Q: What does EAM (force field) give for rhombohedral Cu4Ni2Pt (No. 160) (under uniaxial strain of -1% in the [0001] direction)?
A: The cell volume per atom is 12 Å³ per atom.

Task: estimate the r2SCAN+D3(BJ) result for ZrNCl (R-3m) (-1.5% biaxial strain in the (0001) plane).
Answer: cell volume per atom 17 Å³ per atom
In the lab, unstrained ZrNCl (R-3m) shows a volume of 17.29 Å³/atom (diffraction).

Task: estimate the DFT-r2SCAN result for cubic HfO2 (No. 225).
Answer: cell volume per atom 11 Å³ per atom
Experimentally, HfO2 (Fm-3m) has a volume of 11.15 Å³/atom (diffraction).

Task: estimate the PET-OMAD-S+D3(BJ) (machine-learned potential) result for CuPt-ordered In2PAs (No. 160) (ε_biax = +1.5% in the (0001) plane).
Answer: cell volume per atom 27 Å³ per atom